With HSE, we obtain for HgIBr (Cm) a computed E$_{gap}$ of 2.98 eV. In the lab, HgIBr (alloy, Cmc21) shows a band gap of 2.7 eV (approximate absorption edge from UV-vis diffuse reflectance).
With GGA-PBE, we obtain for CrSi$_{2}$ (C2/c) a computed E$_{gap}$ of 0.00 eV. Experiment gives CrSi2 (P6222) a band gap of 0.3 eV (approximate).